PBEsol run on Ruddlesden–Popper KLaTiO₄, ε_biax = +2% in the (001) plane, all other strains zero finished: ΔE vs. the undeformed cell = 7.551 meV atom⁻¹, ⟨σ∥⟩ (tension positive) = 4.385 GPa
ADP (force field) run on Ta (space group Im-3m), at 5 GPa finished: volume per atom = 17.6 A^3/atom; vs observed: Ta (Im-3m) at ambient pressure: volume = 18.01 Å³/atom (diffraction)
PBE0 run on α-V₂O₅, (100) in-plane biaxial strain of -0.5% finished: calculated min. direct gap = 4.382 eV; vs observed: unstrained V2O5 (Pmmn): smallest direct gap = 2.3 eV (powder, diffuse reflectance)
r2SCAN run on Ga3ScO6 (space group R3) finished: unit-cell parameter a = 5.071 Å, c = 13.66 Å, theoretical density = 5.735 g/cc, average nearest-neighbor distance = 1.941 Å